DFT results

Experimentally, Y3Ni6Al2 (Im-3m) has a volume of 16.10 Å³/atom (diffraction). Y$_{3}$Ni$_{6}$Al$_{2}$ (space group Im$\bar{3}$m) was studied in DFT-r2SCAN, where its volume equals 15.9 Å³ per atom.
When DyVO4 (I41/amd) is measured, the volume is 13.42 Å³/atom (diffraction). Within r2SCAN+rVV10, DyVO4 (space group I41/amd) is found to have a volume of 13.1 Å³ per atom.
Experiment gives KAg2AsO4 (I-42m) a volume of 15.42 Å³/atom (293 K, diffraction). Within HSEsol, KAg$_{2}$AsO$_{4}$ (space group I$\bar{4}$2m) is found to have a volume of 15.0 Å³ per atom.
La$_{3}$Pd$_{5}$ (space group P$\bar{6}$2m) (without spin polarization) was studied in DFT-r2SCAN, where its volume equals 22.5 Å³ per atom.
Within DFT-r2SCAN, InGa4Sb5 (space group Imm2) is found to have a volume of 30.0 Å³ per atom.
BiTiNbO6 (space group P1) was studied in DFT-r2SCAN, where its volume equals 13.4 Å³ per atom.
211 MAX phase vanadium aluminum carbide was studied in r2SCAN+rVV10, where its volume equals 11.8 Å³ per atom.
Within DFT-r2SCAN, Na$_{2}$ZnS$_{2}$ (space group Ibam) is found to have a volume of 20.9 Å³ per atom.